Calculated properties

With r2SCAN meta-GGA, we obtain for a Cs2SnBr4I2(101) slab [I4/mmm, #139] (film thickness 12.8 Å) a theoretical smallest direct gap of 1.408 eV. In the lab, Cs2SnBr4I2 (alloy, Fm-3m) shows a band gap of 1.63 eV (film, from diffuse reflectance spectra).

Calculations on NpPd2Si2 [I4/mmm] with r2SCAN meta-GGA (remark: not the ground state) yield a density of states within about 0.2 eV of the Fermi level of 0.744 states/eV per atom, a spin polarisation near the Fermi level of 17.63 % and a largest spin moment on one atom of 3.774 μB.

Calculations on lead substituting for vanadium (Pb_V) in YVO4 [I41/amd, #141] (1-in-6 replacement) with r2SCAN meta-GGA yield a substitution energy of 10.07 eV.

With DFT (PBEsol), we obtain for Rb2VF2Cl4 [C2/m, #12] (remark: doubtful) a hole mass (harmonic mean over directions) of 3.844 m_e.

With rVV10, we obtain for Ge2PtS2Te2 [C2/m, #12] a lowest optical phonon at the zone centre (negative if imaginary) of 46.45 cm⁻¹.

Calculations on silicon substituting for gallium (SiGa) in LaRh2GaGe [I4mm, #107] (1-in-5 replacement) with HSE06 hybrid DFT yield a density of states within about 0.4 eV of the Fermi level of 0.365 states/eV per atom.

Calculations on Pd3Se4 [C2/m, #12] with DFT (PBEsol) yield a lowest optical phonon at the zone centre (negative if imaginary) of 73.76 cm⁻¹.

With r2SCAN meta-GGA, we obtain for BaSr3Ca2Tc2O12 [P-4] a density of states within about 0.4 eV of the Fermi level of 0.544 states/eV per atom and an energy of mixing from Ba2CaTcO6 and Sr2CaTcO6 in the I4/m structure of 6.282 meV/atom.

Calculations on a CaNiIn2(001) slab [Cmcm, #63] (film thickness 7.5 Å) with AM05 (remark: doubtful: it includes the strain energy of another functional's geometry) yield a surface energy of 1.21 J/m².

Calculations on a neutral nitrogen interstitial (N_i) in Ta2PdC [R-3m, #166] (periodic cell with 28 atoms) with r2SCAN meta-GGA yield a density of states within about 0.4 eV of the Fermi level of 0.483 states/eV per atom.

With r2SCAN meta-GGA, we obtain for an InGaTe2(101) slab [I4/mcm, #140] (film thickness 7.8 Å) an ionization potential of 4.39 eV.

Calculations on BaSrTiSnO6 [F-43m, #216] with DFT (PBEsol) yield a shear modulus (Hill average) of 101.3 GPa, a Young's modulus (Hill average) of 252.9 GPa, a highest zone-centre vibration of the computed cell of 784.9 cm⁻¹, a Poisson's ratio (Hill average) of 0.249, a longitudinal speed of sound in a polycrystal of 6.957 km/s and a transverse speed of sound in a polycrystal of 4.024 km/s.

Calculations on HfZr2S2Te4 [Cm, #8] with rVV10 yield a volume of 29.0 Å³ per atom.

Calculations on Sr8RhAu2 [C2/m, #12] with PET-MAD-S 1.6 (machine-learned potential) yield a lowest optical phonon at the zone centre (negative if imaginary) of 15.22 cm⁻¹.

With r2SCAN meta-GGA, we obtain for Al2Ga2Se3S2 [Cm, #8] a mean distance from Al to its 6 nearest neighbours of 2.551 Å and a mean distance from Ga to its 6 nearest neighbours of 2.670 Å.

With HSE06 hybrid DFT, we obtain for a neutral hydrogen interstitial (H_i) in GeSi5 [R3, #146] (periodic cell with 48 atoms) a theoretical widest gap near the Fermi level of 0.629 eV and a theoretical gap between filled and empty levels of 0.000 eV.

Calculations on a TlFeS2(100) slab [C2/m, #12] (film thickness 10.1 Å) with PBEsol+DMFT (remark: not the ground state) yield a largest lasting moment of a d shell in the paramagnet of 0.797 μB, a largest instantaneous moment of a d shell of 1.970 μB and a mass enhancement of the quasiparticles of 1.843.

Calculations on a neutral missing chlorine atom (VCl) (site 3 of 8) in W6PCl17 [Imm2, #44] (periodic cell with 24 atoms) with HSE06 hybrid DFT (remark: doubtful: the moment doesn't fit the electron count, so bands are partly filled on this k-mesh) yield a theoretical widest gap near the Fermi level of 0.241 eV, a theoretical gap between filled and empty levels of 0.000 eV, a net spin moment of the cell of 2 μB and a largest spin moment on one atom of 0.357 μB.

With AM05, we obtain for a SrZnBiSb(100) slab [I4/mmm, #139] (film thickness 11.2 Å) a work function of 3.64 eV.

Calculations on WSiC2 [R3m, #160] with PET-MAD-S 1.6 (machine-learned potential) yield a shear modulus (Hill average) of 46.16 GPa, a Young's modulus (Hill average) of 130.0 GPa, an elastic constant C11 of 371.6 GPa, an elastic constant C12 of 153.5 GPa, an elastic constant C13 of 144.1 GPa and an elastic constant C33 of 525.6 GPa.

With TPSSh, we obtain for substitutional silver (AgSi) (site 2 of 3) in open-framework Si (Si24) [Cmcm, #63] (1-in-36 replacement) (remark: doubtful) a net spin moment of the cell of 0.500 μB and a largest spin moment on one atom of 0.057 μB.

With N12, we obtain for fluorine substituting for oxygen (FO) (3-fold site) in orthorhombic CuGeO3 (1-in-18 replacement) (remark: not the ground state; doubtful: the moment doesn't fit the electron count, so bands are partly filled on this k-mesh) a net spin moment of the cell of 4.343 μB and a largest spin moment on one atom of 0.560 μB.

Calculations on Hf4NiAl [P4/mcc, #124] with DFT (PBEsol) yield a density of states within about 0.4 eV of the Fermi level of 1.194 states/eV per atom.

With TM, we obtain for a neutral As vacancy (site 4 of 4) in In5AlAs6 [R3] (48-atom cell, from the pure elements) (remark: doubtful: it includes the strain energy of another functional's geometry) a defect formation energy of 2.59 eV.

Calculations on a TaNb2W8(110) slab [C2/m, #12] (film thickness 9.3 Å) with HSE06 hybrid DFT (remark: doubtful: it includes the strain energy of another functional's geometry) yield a surface energy of 4.06 J/m².

With r2SCAN+rVV10, we obtain for Fe11Si5 [Pm-3m, #221] a density of states within about 0.4 eV of the Fermi level of 0.713 states/eV per atom, a spin polarisation near the Fermi level of -8.97 % and a largest spin moment on one atom of 2.825 μB.

With PBEsol+SOC, we obtain for an Y6FeSn2(10-10) slab [P-62m, #189] (film thickness 7.0 Å) a surface energy of 1.18 J/m².

With r2SCAN+SOC, we obtain for aluminum substituting for silicon (AlSi) (site 1 of 4) in Ge2Si2C [Imm2, #44] (1-in-20 replacement) a density of states within about 0.4 eV of the Fermi level of 0.099 states/eV per atom.

Calculations on selenium substituting for chlorine (SeCl) in Rb2GeCl4Br2 [I4/mmm, #139] (1-in-16 replacement) with HSE06 hybrid DFT yield a theoretical widest gap near the Fermi level of 1.706 eV, a theoretical gap between filled and empty levels of 1.706 eV, a net spin moment of the cell of 1 μB and a largest spin moment on one atom of 0.538 μB.

With DFT (PBEsol), we obtain for the (010) surface of TaWMo2 [Imm2] (4.5 Å film) a surface energy of 3.16 J/m².

Calculations on GeSi2N4 [P21/m, #11] with DFT (PBEsol) yield a static permittivity of 8.7.

With HSE06+D3(BJ), we obtain for a neutral In vacancy (site 2 of 7) in In7GaSe7S [Pm] (32-atom cell) a theoretical widest gap near the Fermi level of 1.295 eV and a theoretical gap between filled and empty levels of 0.000 eV.